Calculated properties

GGA-PBEsol run on ytterbium(III) phosphide (Fm3̄m) finished: bulk modulus = 73 GPa [observed: bulk modulus 104 GPa (295 K, synchrotron powder X-ray diffraction under pressure)]
GGA-PBE run on barium lithium fluoride (Pm3̄m) finished: electronic permittivity = 2.59
BEEF-vdW run on hcp elemental terbium (P6₃/mmc) (remark: 4f moments left out) finished: magnetic moment = 0.00 μB/atom [observed: saturation moment per atom 9.34 μB (extrapolated to 0 K)]
r2SCAN+rVV10 run on rock-salt SrO (Fm-3m) finished: bulk modulus = 97 GPa [observed: bulk modulus 89.28 GPa (298 K, isothermal)]
HSE run on Ba1 Sn5 (P6/mmm) finished: Debye temperature = 173 K [observed: Debye temperature 182.5 K (hexagonal, AlB2-derived variant, single crystal, calorimetric, relaxation heat capacity)]
BLYP run on alpha-Ti (P63/mmc) finished: lattice constant a = 2.962 Å, lattice constant c = 4.682 Å [observed: a = 2.95, c = 4.68 Å (hcp (α), 293 K, X-ray diffraction)]
rev-vdW-DF2 run on Hf5 Sn3 (P6₃/mcm) finished: lattice constant a = 8.388 Å, lattice constant c = 5.682 Å [observed: a = 8.366, c = 5.708 Å (powder X-ray diffraction)]
rev-vdW-DF2 run on β-cobalt monoaluminide finished: elastic constant C33 = 312 GPa, elastic constant C44 = 144 GPa, elastic constant C66 = 144 GPa
GGA-PBE run on CeTe3 (Cmcm) finished: lattice constant a = 4.417 Å, lattice constant b = 27.145 Å, lattice constant c = 4.429 Å [observed: b = 26.02 Å (single crystal, X-ray diffraction, on the paper's own axes)]
r2SCAN+D4 run on body-centered cubic trisilver phosphate finished: formation energy = -1.25 eV/atom [observed: formation enthalpy -990 kJ/mol, or -1.28 eV/atom (cubic, 298 K)]
RPBE run on calcium dicarbide (I4/mmm) finished: calculated least direct gap = 2.57 eV
HSE run on CrOCl (Pmmn) finished: volume = 17.9 Å³/atom
G₀W₀@HSE06 run on Cs2 Ge3 S8 Zn1 (P2₁/c), on the r2SCAN+rVV10 structure (remark: it relaxed far from the starting structure) finished: calculated least direct gap = 4.27 eV
GLLB-SC run on cotunnite (plumbous chloride), on the r2SCAN+rVV10 structure finished: calculated least direct gap = 6.35 eV [observed: band gap 4.86 eV (probably a direct gap, at an unstated temperature, from optical spectra, on microcrystals embedded in NaCl)]
BEEF-vdW, with its ensemble's spread run on A15 triniobium aluminide (Pm3̄n) finished: formation energy = -0.19 eV/atom [observed: formation enthalpy -77 kJ/mol (powder, 298 K, Knudsen effusion vapour pressure)]
HSE run on Ti5Ge3 (P63/mcm) finished: spin moment of Ti = 0.29 μB
vdW-DF-cx run on FeO (Fm-3m) finished: volume = 9.4 Å³/atom [observed: volume 10.12 Å³/atom (298 K, diffraction)]
r2SCAN+D4 run on wurtzite cuprous hydride finished: lattice constant a = 2.822 Å, lattice constant c = 4.525 Å [observed: a = 2.89, c = 4.61 Å (wurtzite, X-ray and neutron diffraction)]
B3LYP run on In4(P2S6)3 (P21/c) (remark: it relaxed far from the starting structure) finished: formation energy = -0.41 eV/atom
PBE0 run on hexagonal diiron phosphide finished: formation energy = -0.27 eV/atom [observed: formation enthalpy -39 kcal/mol (298 K)]
rVV10 run on MnP-type cobalt monophosphide finished: elastic constant C33 = 294 GPa, elastic constant C44 = 105 GPa, elastic constant C66 = 103 GPa
GGA-PBEsol run on lithium manganese(II) phosphate (Pnma) finished: formation energy = -2.12 eV/atom
HSE06+D3 run on trippkeite (copper(II) metaarsenite) finished: magnetic moment = 0.14 μB/atom [observed: net moment 0.15 μB/atom (at 1.85 K, by SQUID magnetometry, on randomly oriented crystals)]
r²SCAN run on Ba2 Nb1 O6 Tb1 (I4/m), on the r2SCAN+D4 structure finished: electronic permittivity = 4.47
r2SCAN0 run on olivine-type cadmium orthogermanate finished: lattice constant a = 11.114 Å, lattice constant b = 6.556 Å, lattice constant c = 5.186 Å [observed: a = 11.12, b = 6.57, c = 5.19 Å (diffraction, on the paper's own axes)]
r2SCANh run on D-type dierbium trisulfide, on the r2SCAN structure (remark: 4f levels left out) finished: calculated band gap = 2.37 eV [observed: band gap 2.58 eV (monoclinic, single crystal)]
CAM-B3LYP run on Cs2AgInCl6 double perovskite (Fm-3m), on the r2SCAN+rVV10 structure finished: calculated least direct gap = 5.14 eV
PBE+U run on sulvanite Cu₃VS₄ (remark: without LO-TO splitting) finished: highest zone-center phonon = 436 cm-1
revPBE+D3 run on Ba1 La2 O5 Zn1 (I4/mcm) finished: lattice constant a = 6.884 Å, lattice constant c = 11.611 Å [observed: a = 6.91, c = 11.598 Å (tetragonal, x-ray powder Rietveld refinement)]
HSE run on Ag2PdO2 (Immm) finished: formation energy = -0.22 eV/atom
r2SCANh run on As1 Rb3 S11 Ta2 (Cc) finished: volume = 27.1 Å³/atom [observed: volume 25.67 Å³/atom (100 K, diffraction)]
vdW-DF3-opt2 run on Nd2Zr2O7 (Fd-3m) (remark: 4f levels left out) finished: calculated band gap = 3.49 eV